monoclinic Ge3 Se2 Sn1 Te2 (space group Pm) by optB88-vdW => calculated smallest direct gap 0.605 eV
tetragonal K2 La2 O10 Ti3 (space group I4/mmm), (110) in-plane biaxial strain of +1.6% by DFT-PBE => calculated smallest direct gap 2.184 eV
tin(IV) sulfide, two-dimensional crystal by HSE03 => calculated smallest direct gap 2.454 eV
hexagonal strontium titanium oxide (space group P63/mmc), (0001) in-plane biaxial strain of +2.4% by DFT (LDA) => calculated smallest direct gap 1.591 eV [expt.: unstrained SrTiO3 (Pm-3m): smallest direct gap = 3.85 eV (spectroscopic ellipsometry at room temperature)]
trigonal Cd1 S1 Se1 Zn1 (space group P3m1), -2.4% strain along the [0001] axis, no transverse cell relaxation by HSE06@PBE => calculated smallest direct gap 1.678 eV [expt.: Cd0.5Zn0.5S0.5Se0.5 (wurtzite, P63mc): band gap = 2.43 eV (film, 300 K, optical transmission)]
monoclinic Ba1 C1 Cl1 N1 S1 (space group P21/m), under uniaxial strain of -1.5% in the [010] direction by mBJ => calculated smallest direct gap 5.207 eV
triclinic Nb2 O10 Ta1 V1 (space group P1) by HSEsol => calculated smallest direct gap 2.942 eV
W4SSe7 (space group P3m1), -1.2% biaxial strain in the (0001) plane by GFN1-xTB (tight binding) => calculated smallest direct gap 1.572 eV
rhombohedral Al1 In1 O3 (space group R-3c) by DFT-PBE => calculated smallest direct gap 2.046 eV
rhombohedral ordered Sc0.5In0.5N (space group R-3m) by HSEsol => calculated smallest direct gap 3.745 eV
Ca2LaTaO6 (space group I4/m) by DFT-PBE => calculated smallest direct gap 3.635 eV
tetragonal B1 Ga1 P2 (space group P-4m2), (001) in-plane biaxial strain of -1% by GW (G0W0 from PBE) => calculated smallest direct gap 1.529 eV
hexagonal-diamond germanium, (0001) in-plane biaxial strain of -2% by DFT-HSE06 => calculated smallest direct gap 0.203 eV
TaNbO5 (space group P2/m), -1.5% biaxial strain in the (100) plane by DFT-PBEsol => calculated smallest direct gap 2.743 eV
tetragonal Ca1 O6 Sr1 Zr2 (space group P4/mmm), at 3 GPa by HSE06@PBE => calculated smallest direct gap 5.611 eV
trigonal ordered ZnS0.5Se0.5 (space group P3m1), (0001) in-plane biaxial strain of +2% by PBE0@PBE => calculated smallest direct gap 3.001 eV
willemite-II silicon nitride, under uniaxial strain of +2.4% in the [111] direction by HSE06@PBE => calculated smallest direct gap 5.460 eV [expt.: unstrained Si3N4 (cubic spinel, Fd-3m): band gap = 4.8 eV (powder, soft X-ray absorption and emission spectroscopy)]
In3Al2GaSe6, sheet, on the lattice of In3Al2GaS6 by DFT-PBEsol => calculated smallest direct gap 1.344 eV
tetragonal Al1 O6 Sc1 Y2 (space group I4/m) by DFT-PBE => calculated smallest direct gap 3.410 eV
trigonal In1 Li2 O4 Rh1 (space group P-3m1) by DFT-PBE => calculated smallest direct gap 0.318 eV
orthorhombic zinc germanium nitride (space group Pna21), (001) in-plane biaxial strain of +1.5% by DFT-PBEsol => calculated smallest direct gap 1.697 eV [expt.: unstrained ZnGeN2 (orthorhombic, Pna21): band gap = 3.3 eV]
InGa2AlO6 (space group R3), +1% biaxial strain in the (0001) plane, other dimensions held by PBE+D3 => calculated smallest direct gap 2.282 eV
stannous oxide, two-dimensional crystal, in-plane uniaxial ε = +1.6%, ⊥ shortest lattice translation by PBE+SOC => calculated smallest direct gap 3.329 eV
orthorhombic Ge1 O4 Ti1 (space group Cmmm) by GW (G0W0 from PBE) => calculated smallest direct gap 2.883 eV
K2PtCl6-type rubidium hexachlorotitanate by DFT-PBEsol => calculated smallest direct gap 2.160 eV
trigonal magnesium germanium nitride (space group P3m1) by GW (G0W0 from PBE) => calculated smallest direct gap 1.305 eV [expt.: MgGeN2 (Pna21): band gap = 4.28 eV (film, optical transmittance)]
cubic As1 Au1 Ca2 (space group Fm-3m), (110) in-plane biaxial strain of +3% by DFT-HSE06 => calculated smallest direct gap 0.239 eV
monoclinic silicon dioxide (space group C2/c) by DFT-PBEsol => calculated smallest direct gap 5.696 eV [expt.: SiO2 (P42/mnm): optical gap = 8.75 eV (single crystal, 290 K, optical absorption threshold)]
trigonal Al1 N3 Sc1 Y1 (space group P3m1), under uniaxial strain of -1.2% in the [1-100] direction by GW (G0W0 from LDA) => calculated smallest direct gap 2.349 eV
monoclinic O8 Si3 Zr1 (space group C2), +4.5% shear deformation between [010] and [100] by HSE06@PBE => calculated smallest direct gap 6.940 eV
GaAl2B2N5 (space group R3m), on the lattice of InAl2B2N5 by r2SCANh => calculated smallest direct gap 4.156 eV
orthorhombic Br3 Cl1 K2 Pd1 (space group Amm2) by DFT-PBEsol => calculated smallest direct gap 1.194 eV